Compound & Symmetry & System & Method & Calculated band gap [eV] & measured \\
\hline
rhombohedral BaLaNO (11$\bar{2}$0) surface & R3m, rhombohedral & 11.3 Å film & HISS & 1.82 & - \\
orthorhombic Sc$_{3}$Cu (010) surface & Immm, orthorhombic & 4.8 Å film & DFT (r2SCAN) & 0.00 & - \\
CdZn2STe2 & I-4m2 & (100) surface, 6.3 Å film & HISS & 2.29 & - \\
monoclinic Sb$_{2}$AsS$_{2}$ & C2/m, monoclinic & - & HSEsol & 0.53 & - \\
orthorhombic KPdH & Cmcm, orthorhombic & - & DFT (r2SCAN) & 1.05 & - \\
monoclinic AsSe$_{2}$ & C2/m, monoclinic & - & HSE06+D3 & 1.16 & - \\
monoclinic Sn$_{3}$GeSi$_{9}$C & Cm, monoclinic & - & BEEF-vdW & 0.00 & - \\
rhombohedral ordered AlAs$_{0.6}$Sb$_{0.4}$ (11$\bar{2}$0) surface & R3m, rhombohedral & 6.2 Å film & hybrid DFT (HSE06) & 0.71 & - \\
CaLaAlS4 & P21/m & - & DFT (r2SCAN) & 2.05 & - \\
monoclinic Pd$_{2}$AlS$_{3}$ & Cm, monoclinic & - & WC & 0.00 & - \\
orthorhombic Ta$_{6}$Mo$_{5}$Co (001) surface & Immm, orthorhombic & 20.2 Å film & WC & 0.00 & - \\
tetragonal YCu$_{4}$Zn$_{2}$ (100) surface & I4/mmm, tetragonal & 6.4 Å film & DFT (r2SCAN) & 0.00 & - \\
tetragonal LaAgO (100) surface & P4/nmm, tetragonal & 12.0 Å film & HISS+SOC & 0.00 & - \\
tetragonal HfFeNiSi$_{2}$ (100) surface & I$\bar{4}$m2, tetragonal & 5.5 Å film & HISS & 0.00 & - \\
monoclinic Sr$_{2}$AlGeP (010) surface & P2$_{1}$/m, monoclinic & 12.7 Å film & DFT (LDA) & 0.32 & - \\
tetragonal ordered In$_{0.5}$Ga$_{0.5}$Sb (110) surface & I$\bar{4}$2d, tetragonal & 13.4 Å film & HSE03 & 0.93 & bulk In0.5Ga0.5Sb (alloy, F-43m): band gap = 0.34 eV \\
orthorhombic MnGa$_{3}$ & Fmmm, orthorhombic & - & hybrid DFT (HSE06) & 0.00 & - \\
ordered NbW$_{0.5}$Mo$_{0.5}$ & - & (110)-oriented film, about 9 Å thick & DFT-PBEsol & 0.00 & - \\
Sr3Pd2As3 & Cmcm & (110) surface, 8.1 Å film & DFT-PBEsol & 0.00 & - \\
hexagonal MgZrAl (10$\bar{1}$0) surface & P$\bar{6}$2m, hexagonal & 6.8 Å film & hybrid DFT (HSE06) & 0.00 & - \\
tetragonal Sn$_{3}$Pb & I$\bar{4}$2d, tetragonal & - & hybrid DFT (HSE06) & 0.00 & - \\
monoclinic Y$_{2}$CuS & P2$_{1}$/m, monoclinic & - & WC & 0.00 & - \\
monoclinic Sr$_{3}$In$_{2}$As$_{4}$ (110) surface & C2/m, monoclinic & 12.1 Å film & DFT-PBEsol & 0.77 & - \\
monoclinic Ba$_{2}$EuCu$_{6}$Al$_{3}$ & C2/m, monoclinic & - & hybrid DFT (HSE06) & 0.00 & - \\
tetragonal BaIr$_{2}$B$_{2}$ & I4/mmm, tetragonal & - & PBEsol+SOC & 0.00 & - \\
hexagonal Sc$_{3}$Ga$_{4}$Ge$_{2}$ (10$\bar{1}$0) surface & P$\bar{6}$2m, hexagonal & 17.8 Å film & HSE12 & 0.00 & - \\
Pu4As3P & Pm-3m & - & hybrid DFT (HSE06) & 0.00 & - \\
orthorhombic MgCdSSe (010) surface & Pmc2$_{1}$, orthorhombic & 21.5 Å film & mTASK & 3.50 & - \\
cubic ZnO$_{2}$ & - & - & hybrid DFT (HSE06) & 4.46 & ZnO2 (Pa-3): band gap = 4.6 eV (nanostructure, optical absorption) \\
SnAs & - & (10$\bar{1}$0)-oriented film, about 10 Å thick, with Au for the outermost As & hybrid DFT (HSE06) & 0.00 & - \\
Rh2Pt3 & I4/mmm & (001) surface, 9.7 Å film & hybrid DFT (HSE06) & 0.00 & - \\
orthorhombic ZrMnGe (010) surface & Pnma, orthorhombic & 7.4 Å film & DFT-PBEsol & 0.00 & - \\